- Y4ZrNbZn6 [C2/m]: SG4 formation enthalpy -0.20 eV atom⁻¹
- Cu1 S2 Y1 [P2/m, no. 10]: WC (remark: doubtful: it includes the strain energy of another functional's geometry) formation enthalpy -1.45 eV atom⁻¹
- Al1 As1 In1 Sb1 [Pmm2, no. 25]: r2SCAN cell parameter a 4.305 Å, unit cell dimension b 4.352 Å, lattice constant c 6.136 Å, ρ 4.889 g cm⁻³, mean NN distance 2.590 Å, min. As–1NN distance 2.519 Å
- Ge1 La2 Ru1 [Amm2, no. 38]: HISS frequency of the lowest Γ-point optical mode (negative values denote imaginary frequencies) 69.64 cm^-1
- Hg1 Mg2 S5 Zn2 [R3m, no. 160]: PET-OMat-S (machine-learned potential) Hill-averaged shear modulus G_H 21.71 GPa, polycrystalline Young's modulus (Hill) 57.89 GPa, C11 87.29 GPa, C12 44.31 GPa, C13 38.36 GPa, C33 104.2 GPa
- Ag2 Au1 In1 [P4/mmm, no. 123]: PET-OMat-S (machine-learned potential) formation enthalpy -0.11 eV atom⁻¹
- Br1 Cs2 I3 Sn1 [Immm, no. 71]: PBEsol CBM effective mass 0.13 mₑ
- indium(II) sulfide [C2/m, no. 12]: r2SCAN+D3(BJ) cell parameter a 6.716 Å, unit cell dimension b 3.878 Å, lattice constant c 8.444 Å, ρ 4.600 g cm⁻³, mean NN distance 2.522 Å, mean separation ⟨d⟩ between sulfur and its 3 closest neighbors 2.522 Å; vs experimental value: InS (Pnnm): density = 5.18 g/cm³
- elemental sulfur [C222_1, no. 20], -1.5% (001) biaxial strain: r2SCAN+D3(BJ) strain energy 1.040 meV per atom, ⟨σ_∥⟩ (tension positive) -0.366 GPa
- Pt3 S6 Se2 Sn1 [P3m1, no. 156]: optPBE-vdW formation enthalpy -0.44 eV atom⁻¹
- Rb1 S2 Tl3 [P-4m2, no. 115], pressurized to 0.5 GPa: r2SCAN average volume per atom 33.6 Å³ per atom
- roquesite (copper indium disulfide), -2% (100) biaxial strain: PET-MAD-S 1.6 (machine-learned potential) (remark: without LO-TO splitting) top zone-centre optical mode 322 cm^-1; vs experimental value: unstrained CuInS2 (I-42d): highest zone-centre phonon = 328 cm⁻¹ (infrared spectroscopy)
- Si1 V5 [R-3m, no. 166]: HSE06 (remark: doubtful: the cells may differ in a second way, such as a distortion that only some of them made, so their differences needn't come from the stated change) frequency of the lowest Γ-point optical mode (negative values denote imaginary frequencies) 73.82 cm^-1
- CoPt2NiSi2 [R3m]: r2SCAN electronic density of states near the Fermi level (within about 0.2 eV) 0.323 states/eV per atom
- Fe9 Ge1 [C2/m, no. 12], pressurized to 20 GPa: HISS electronic density of states near the Fermi level (within about 0.2 eV) 0.296 states/eV per atom, spin polarisation near the Fermi level -34.53 %, highest spin moment of any atom 2.899 Bohr magnetons
- Mg4 Pd1 Rh1 [P4/mmm, no. 123]: PBEsol formation enthalpy -0.43 eV atom⁻¹
- As1 Br1 Se1 [P3m1, no. 156]: r2SCAN+D3(BJ) frequency of the lowest Γ-point optical mode (negative values denote imaginary frequencies) 79.48 cm^-1, average κ_L at 300 K 2.641 W/mK, in-plane (⊥ c) lattice thermal conductivity at 300 K 3.528 W/mK, lattice thermal conductivity κ_L along c at 300 K 0.869 W/mK, average lattice thermal conductivity of the isotopically pure crystal at 300 K 2.651 W/mK
- Al2 Ga3 P2 Sb3 [R3m, no. 160], applied [11-20]–[1-100] shear of +4.5%: PBEsol calculated energy gap 0.00 eV
- Au1 Cu2 Hf3 [P4/mmm, no. 123]: SevenNet-l3i5 (machine-learned potential) Hill-averaged shear modulus G_H 26.81 GPa, polycrystalline Young's modulus (Hill) 75.58 GPa, C11 159.8 GPa, C12 128.4 GPa, C13 131.4 GPa, C33 151.6 GPa
- Al1 La1 Te2 [Pm, no. 6], uniaxial strain ∥ [001]: -3.6%, transverse dimensions constant: r2SCAN (remark: without LO-TO splitting) top zone-centre optical mode 297 cm^-1
- CsAgPo [P4/nmm], +3% biaxial strain in the (001) plane: r2SCAN+SOC strain energy 5.683 meV per atom, ⟨σ_∥⟩ (tension positive) 0.789 GPa
- L10 NbIr: BEEF-vdW average volume per atom 16.1 Å³ per atom; vs experimental value: volume = 15.65 Å³/atom (diffraction)
- Mg2 Nb2 O7 [C2/m, no. 12]: PBEsol calculated smallest direct gap 3.532 eV
- C1 Hf1 Sb1 Zr1 [P-6m2, no. 187]: HSE03+SOC electronic density of states near the Fermi level (within about 0.2 eV) 0.426 states/eV per atom